DFT results

| compound | symmetry | functional | remark | result | experiment |
|---|---|---|---|---|---|
| rhombohedral MnPbSTe | R3m | GGA-PBEsol | not the ground state | density 7.246 g/cm3; mean distance to the closest neighbouring atom 2.770 Å; cell parameter a 4.027 Å; unit cell dimension c 20.65 Å; mean Mn-site bond distance (CN = 6) 2.737 Å | - |
| rhombohedral Co3PdSi4 | R3 | GGA-PBEsol | - | density 7.225 g/cm3; mean distance to the closest neighbouring atom 2.331 Å; cell parameter a 6.324 Å; unit cell dimension c 7.875 Å; mean Pd-site bond distance (CN = 13) 2.596 Å | - |
| HfGeSi4Sb8 | I-4 | GGA-PBEsol | - | density 6.114 g/cm3; mean distance to the closest neighbouring atom 2.634 Å; cell parameter a 9.613 Å; unit cell dimension c 7.862 Å; mean distance between the Sb site and its first-shell neighbors 2.677 Å | - |
| ilmenite-type NaNbO3 | R-3 | r²SCAN | - | density 4.267 g/cm3; mean distance to the closest neighbouring atom 1.982 Å; cell parameter a 5.341 Å; unit cell dimension c 15.49 Å; min. NN distance for Nb 1.890 Å | a = 5.343, c = 15.649 Å (time-of-flight powder neutron diffraction); NaNbO3 (orthorhombic, Pbcm): density 4.55 g/cm³ |